Simulation summary

## tantalum pentoxide (Ta2O5) (C2/m), -2.4% uniaxial strain along [100]
r2SCAN meta-GGA results
calculated minimum direct energy gap: 3.712 eV
measured: unstrained Ta2O5 (Amm2): band gap 4.0 eV (powder, diffuse reflectance)

## silver(III) oxide (Ag2O3) (Fdd2), +2% biaxial strain in the (100) plane, other dimensions held
GW (G0W0@HSE06) results
calculated minimum direct energy gap: 1.897 eV

## RbHg2ScTe4 (I222), +2.25% shear strain between [010] and [100]
rev-vdW-DF2 results
calculated minimum direct energy gap: 1.384 eV

## KLaZrSnO6 (I-4), +1% biaxial strain in the (110) plane
HSE06@PBE results
calculated minimum direct energy gap: 5.795 eV

## Pb7Se3Te4 (R-3m)
HSE06 hybrid DFT results
calculated minimum direct energy gap: 1.035 eV

## SiSn (P4_122), +3.6% shear strain between [100] and [001]
HSE12s results
calculated minimum direct energy gap: 0.233 eV

## Ge2Zn2SeTe3 (P3m1), on the lattice of Sn2Zn2SeTe3
DFT-LDA results
remark: doubtful: the gap is so narrow that the bands may be crossed or inverted
calculated minimum direct energy gap: 0.067 eV

## CsSrH3 (Pm-3m), +2% uniaxial strain along [001], other dimensions held
DFT (PBEsol) results
calculated minimum direct energy gap: 2.536 eV

## MgLa2GeO6 (R-3), -1% biaxial strain in the (0001) plane
HSE06 hybrid DFT results
calculated minimum direct energy gap: 6.256 eV
strain energy Es: 2.875 meV per atom
avg. in-plane stress (+ = tension): -3.717 GPa

## rock-salt thallium chloride, -2% biaxial strain in the (110) plane
AM05 results
calculated minimum direct energy gap: 2.328 eV
measured: unstrained TlCl (Pm-3m): smallest direct gap 3.42 eV

## Sc2In2P3F3 (C2), +3% uniaxial strain along [010], other dimensions held
GW (G0W0@PBE) results
calculated minimum direct energy gap: 1.467 eV

## Hg3Al2Se6 (R3)
PBEsol0 results
calculated minimum direct energy gap: 1.975 eV

## K3BrI2 (Imm2)
B3PW91 results
calculated minimum direct energy gap: 5.413 eV

## LaZrNbO6 (P-31c), on the lattice of LaTiNbO6
DD-PBE0 results
calculated minimum direct energy gap: 6.114 eV

## selenium dioxide (SeO2) (P1)
DD-r2SCANH results
calculated minimum direct energy gap: 5.837 eV

## hemusite (Cu6SnMoS8), +1.8% shear strain between [110] and [001]
DFT-LDA results
calculated minimum direct energy gap: 0.688 eV

## AsFCl2 (Cm)
HSE06+D3(BJ) results
remark: doubtful: it relaxed to a cell whose proportions differ from the given one's by over 8%
calculated minimum direct energy gap: 5.197 eV
mh* (harmonic average over directions): 1.521 mₑ

## Zn3SeTe2 (Cc)
TASK results
calculated minimum direct energy gap: 2.542 eV

## Pt8SeS7 (P1)
HSE06 hybrid DFT results
calculated minimum direct energy gap: 1.322 eV

## ScCN2F (Cmcm)
r2SCAN+SOC results
calculated minimum direct energy gap: 2.260 eV

## CaHF (P4/nmm)
DFT-LDA results
calculated minimum direct energy gap: 2.232 eV

## GeP2O6F2 (P-3), on the lattice of SnP2O6F2
DD-r2SCANH results
calculated minimum direct energy gap: 9.860 eV

## C3H5Br5NNb (Pna2_1)
HISS results
calculated minimum direct energy gap: 3.078 eV

## SnZnSeTe (R3m)
HSE06 hybrid DFT results
calculated minimum direct energy gap: 0.592 eV

## C3H5NS2 (P-1), at 1.5 GPa
rev-vdW-DF2 results
calculated minimum direct energy gap: 2.640 eV

## Cd3Al2S5Se (R3), on the lattice of Zn3Al2S5Se
HSE06 hybrid DFT results
calculated minimum direct energy gap: 3.140 eV

## Mg3P2O8 (Cmce)
HSE06 hybrid DFT results
calculated minimum direct energy gap: 7.502 eV

## krypton (Kr) (Fm-3m), +2% biaxial strain in the (111) plane
HSE06+D3 results
calculated minimum direct energy gap: 8.617 eV
mh* (harmonic average over directions): 2.872 mₑ
measured: unstrained Kr (solid, Fm-3m): band gap 11.7 eV

## C12H12N2Te2 (P-1), at 4 GPa
DFT-LDA results
calculated minimum direct energy gap: 0.948 eV

## C4H5BrN2O (P-1), at 3 GPa
HISS results
calculated minimum direct energy gap: 5.118 eV

## C2H6Cd (P21/c), +6.75% shear strain between [010] and [100]
HSE06+D3 results
calculated minimum direct energy gap: 4.994 eV
strain energy Es: 0.522 meV per atom
tangential stress: 0.250 GPa

## BaBi2HfO6 (R3)
HSE06 hybrid DFT results
calculated minimum direct energy gap: 4.184 eV
mh* (harmonic average over directions): 1.950 mₑ